LDA gives cubic ZrRhP (space group F-43m, #216) a calculated band gap of 1.41 eV.

HSE06 predicts that rhombohedral nickel(II) oxide (NiO) (space group R-3m, #166) has a calculated band gap of 4.51 eV. Experimentally, NiO (R-3m) has a band gap of 3.5 eV (4 K, optical reflectivity).

r2SCAN+rVV10 predicts that rhombohedral CaHgBr2 (space group R-3m, #166) has a calculated band gap of 3.21 eV.

HSE06 gives cubic Ag2CuIn (space group F-43m, #216) a calculated band gap of 0.00 eV.

PBEsol predicts that YAgSe2 (space group C2) (on the lattice of YAgS2) has a calculated band gap of 0.33 eV.

HISS gives CaF2-type nickel disilicide (-2.25% equibiaxial strain in (110), other strain components zero) a calculated band gap of 0.00 eV.

HISS gives monoclinic Sr2Si2As3P (space group C2, #5) a calculated band gap of 1.92 eV.

r2SCAN predicts that Ge9C (space group R3m) (-1.6% uniaxial strain along [0001]) has a calculated band gap of 0.00 eV.